Simulation summary

PET-OMat-S (machine-learned potential) gives CuAg2SnSe4 [I-4] a shear modulus (VRH average) of 12.67 GPa, a Hill-averaged Young's modulus of 35.09 GPa, an elastic modulus C11 of 62.14 GPa, an elastic modulus C12 of 47.88 GPa, an elastic modulus C13 of 44.85 GPa and an elastic modulus C33 of 58.91 GPa.
HSE06 gives Zr2Ge [I4/mcm] a computed bandgap energy of 0.00 eV.
PET-MAD-S 1.6 (machine-learned potential) gives NiPtCu8 [P4/m] ((001)-plane biaxial strain: +1.6%, cell clamped out of plane) a lowest zone-center optical phonon frequency (negative if imaginary) of 102.4 cm-1.
PET-OMAD-S (machine-learned potential) gives MgTaPd6 [P4/mmm] (remark: without LO-TO splitting) a highest-frequency Γ mode without LO–TO splitting of 252 cm-1.
Experiment gives unstrained HfO2 (phase not stated) a density of 10.2 g/cm³. r2SCAN predicts that tetragonal HfO2 (+1% [110] uniaxial strain) has a lattice parameter a of 3.590 Å, a lattice constant c of 5.195 Å, a theoretical density of 10.44 g/cc, an avg. NN distance rNN of 2.063 Å, a shortest center-to-vertex distance in the Hf coordination polyhedron of 2.063 Å and a longest Hf–neighbour distance in the first coordination sphere of 2.063 Å.
HSE06 predicts that Mn2FeAl [P4/mmm] (remark: doubtful: it relaxed to a cell whose proportions differ from the given one's by over 8%) has a volume per atom of 15.0 Å³/atom.
r2SCAN gives VAs4 [C2/c] an E_form of -0.17 eV atom⁻¹.
HSE06+D3(BJ) gives Hf2ZrSe2Te4 [P3m1] an average DOS within approximately ±0.2 eV of the Fermi level of 0.135 states/eV per atom, a shear modulus (VRH average) of 29.40 GPa, a Hill-averaged Young's modulus of 69.59 GPa, an elastic modulus C11 of 93.58 GPa, an elastic modulus C12 of 14.16 GPa and an elastic modulus C13 of 14.34 GPa.
r2SCAN predicts that PdFeOTe [P4/nmm] (at p = 1.5 GPa) (remark: doubtful: it relaxed to a cell whose proportions differ from the given one's by over 8%) has a volume per atom of 16.8 Å³/atom.
r2SCAN predicts that W2MoPt [P4/mmm] has a theoretical density of 17.56 g/cc, an avg. NN distance rNN of 2.798 Å, a lattice parameter a of 3.977 Å, a lattice constant c of 3.938 Å and a ⟨dNN⟩ (Mo site, 12-fold coordination) of 2.803 Å.
As measured, GaCl3 (C2/m) at ambient pressure has a volume of 29.31 Å³/atom (diffraction). HSE06+D3 predicts that GaCl3 [P-1] (at p = 1.5 GPa) has a volume per atom of 25.4 Å³/atom.
PBEsol+DMFT gives Ba2RuN2 [I4/mmm] a largest long-lived d-shell local moment in the paramagnetic state of 0.000 μB and a largest unscreened (instantaneous) d-shell local moment of 1.332 μB.